We ran hybrid DFT (HSE06) on the (110) surface of half-Heusler HfPtGe [F-43m] (10.8 Å film) and found that its calculated min. direct gap is 0.496 eV.

As measured, bulk CaCl2 (Pnnm) has a band gap of 10.5 eV (single crystal, XPS and quantum yield). When an orthorhombic CaCl2(001) slab [Pnnm] (8.2 Å thick layer) is calculated with DFT-PBEsol, the calculated min. direct gap is 5.199 eV.

When the (100) surface of HfTiO4 [C2/m] (10.1 Å film) is calculated with DFT-PBE, the calculated min. direct gap is 2.541 eV.

In the lab, bulk SiO2 (P42/mnm) shows an optical gap of 8.75 eV (single crystal, 290 K, optical absorption threshold). When a (001) slab of low cristobalite (SiO2) (15.8 Å thick layer) is calculated with HSE06@PBE, the calculated min. direct gap is 5.744 eV.

Measurements on bulk Zr0.5Ti0.5O2 (alloy, Pbcn) find a band gap of 3.65 eV (diffuse reflectance at room temperature). When an ordered Zr0.5Ti0.5O2(001) slab [P2/c] (5.1 Å thick layer) is calculated with DFT-PBEsol (remark: doubtful: the cells may differ in a second way, such as a distortion that only some of them made, so their differences needn't come from the stated change), the calculated min. direct gap is 2.645 eV.

When an InBP2(11-20) slab [R3m] (7.4 Å thick layer) is calculated with DFT-PBEsol, the calculated min. direct gap is 0.749 eV.

When bulk Ta2O5 (Amm2) is measured, the band gap is 4.0 eV (powder, diffuse reflectance). When the (010) surface of Ta2O5 [Pmmn] (19.7 Å film) is calculated with optB86b-vdW, the calculated min. direct gap is 1.922 eV.

Measurements on AlN (F-43m) find a smallest direct gap of 5.93 eV (film, spectroscopic ellipsometry). We ran hybrid DFT (HSE06) on the (110) surface of AlN [F-43m] (6.2 Å film) and found that its calculated min. direct gap is 3.975 eV.